With rigid-ion Morse (force field), we obtain for Ca2TiSiO6 (Fm-3m) (ε_[001] = -1.2%, uniaxial) a cell volume per atom of 10.5 Å3/atom. Measurements on unstrained Ca2TiSiO6 (Fm-3m) find a volume of 10.17 Å³/atom (diffraction).

Calculations on Ba2BiSbO6 (R-3) (+0.8% biaxial strain in the (10-10) plane) with PBEsol yield a cell volume per atom of 15.6 Å3/atom. Measurements on unstrained Ba2BiSbO6 (R-3) find a volume of 15.66 Å³/atom (diffraction).